Calculated properties

Compound	Space group	Method	Remark	Result	observed
Y2TiO3(O2)2	Pnma	r2SCAN+rVV10	-	magnetization M 0.0 μ_B/atom	-
rhombohedral NiTa2O6	No. 146	r2SCAN+U	-	cell volume per atom 12 Å3/atom	NiTa2O6 (P42/mnm): volume = 11.33 Å³/atom (diffraction)
cubic Cu3Ni2Re2O12	No. 201	r2SCAN+U	the magnetic order is undecided	largest atomic magnetic moment 1.72 μB; spontaneous magnetization 0.41 T; energy gain of the FM state over the most stable alternative spin configuration 0.0 meV per magnetic atom	-
triclinic Ir2AsO5	No. 2	r2SCAN+rVV10	-	ρ 9.22 g/cm^3; formation energy ΔEcp relative to the most competing phases 127 meV per atom; cohesive energy per atom 4.99 eV atom⁻¹	-